Computed values

crystal & space group & system & experiment & method & V/N [Å3/atom] \\
\hline
PtIrCoRuSi$_8$ & Pmm2, No. 25 & biaxial ε$_∥$ = +2.4%, (001) plane & - & PET-OMat-S (machine-learned potential) & 15.2 \\
ScB$_2$N$_3$ & P3m1, No. 156 & - & - & rev-vdW-DF2 & 9.2 \\
fluorite-type CuAl$_2$ & Fm-3m, No. 225 & - & CuAl2 (I4/mcm): volume = 14.96 Å³/atom (diffraction) & PBE+D3(BJ) & 15.6 \\
rhombohedral graphite (C) & - & biaxial ε$_∥$ = +1%, (0001) plane & unstrained C (R-3m): volume = 8.74 Å³/atom (diffraction) & rev-vdW-DF2 & 8.9 \\
InSbSe$_2$Te & R3m, No. 160 & biaxial ε$_∥$ = -1%, (0001) plane & - & PBE+D3(BJ) & 27.3 \\
PbGe & F-43m, No. 216 & - & - & PW91 & 34.0 \\
SnTi$_2$Pb$_3$O$_9$ & P4/mmm, No. 123 & - & - & MACE-MPA-0 (machine-learned potential) & 13.0 \\
Ni$_2$GeSi & Pmn2$_1$, No. 31 & under uniaxial strain of -1.2% in the [100] direction & - & SevenNet-0 (machine-learned potential) & 12.9 \\
Al$_2$AuInP$_4$ & Pmm2, No. 25 & under uniaxial strain of -2.4% in the [010] direction & - & GFN1-xTB (tight binding) & 22.4 \\
Al$_4$Sr & I4/mmm, No. 139 & - & - & GGA-PBEsol & 21.8 \\
In$_4$N$_3$F$_3$ & C2, No. 5 & - & - & PET-MAD-S 1.6 (machine-learned potential) & 14.0 \\
Ba2ScTaO6 & P4/mmm & +1.5% biaxial strain in the (110) plane & - & GGA-PBE & 14.7 \\
ScGa$_2$InN$_4$ & P-42m, No. 111 & under uniaxial strain of +2% in the [100] direction & - & MACE-MPA-0 (machine-learned potential) & 13.5 \\
TiNbCSi & R3m & - & - & GGA-PBEsol & 13.3 \\
Hf2ZrTaO8 & Pmm2 & -1% biaxial strain in the (001) plane & - & GGA-PBE & 11.0 \\
CdO & F-43m & - & CdO (Fm-3m): volume = 12.95 Å³/atom (diffraction) & GGA-PBEsol & 16.3 \\